Computed values

compound & space group & case & functional & result & lab value \\
\hline
AgSb2 & C2/c & - & r²SCAN & formation energy 0.06 eV/atom & - \\
Ga5AgSe8 & Amm2 & - & r2SCAN+rVV10 & shear modulus 23 GPa; Young's modulus 58 GPa & - \\
HgCsBr2Cl & P4/mmm & - & r2SCAN+rVV10 & shear modulus 13 GPa; Young's modulus 34 GPa & - \\
hexagonal CsMnF3 & P63/mmc & - & r2SCAN+U & net magnetic moment 0.00 μB/atom & - \\
SrBa2O3 & Immm & - & r2SCAN0 & calculated least direct gap 4.49 eV; density 5.78 g/cm³; energy above competing phases 22 meV/atom & - \\
rubidium tetratitanate & C2/m & - & r²SCAN & shear modulus 37 GPa; Young's modulus 95 GPa & - \\
C40 VSi2 & P6422 & - & revTPSS & volume 12.4 Å³/atom & volume = 12.82 Å³/atom (diffraction) \\
MoY6O12 & R-3 & - & r2SCAN+rVV10 & net magnetic moment 0.00 μB/atom & - \\
K2NiF4-type TiEu2O4 & - & - & r²SCAN & formation energy -3.36 eV/atom & - \\
Ca2LaTaO6 & Pc & (010) surface & r²SCAN & surface energy 1.10 J/m2 & - \\
langasite-type TaFe3Ba3Si2O14 & - & - & r2SCAN+U & formation energy -2.82 eV/atom & - \\
MgTi5N6 & C2/m & (131) surface & r²SCAN & work function 2.73 eV & - \\